{"formula": "CoPd", "case": "film with its surfaces parallel to the (100) planes, ≈8-Å-thick layer, film plane {110} in the underlying cubic frame", "xc": "r2SCAN meta-GGA", "net magnetization [μB per atom]": 1.18}
{"formula": "(111)-oriented Cu3Au-type PtNi3 surface", "case": "t_film = 10.6 Å", "xc": "r2SCAN meta-GGA", "net magnetization [μB per atom]": 0.78}
{"formula": "Co2FeAl", "sg": "Fm-3m", "experimental value": "saturation moment per atom = 1.317 μB", "xc": "GGA-PBE", "net magnetization [μB per atom]": 1.24}
{"formula": "Ni2FePt", "sg": "P4/mmm", "xc": "RPBE", "net magnetization [μB per atom]": 1.20}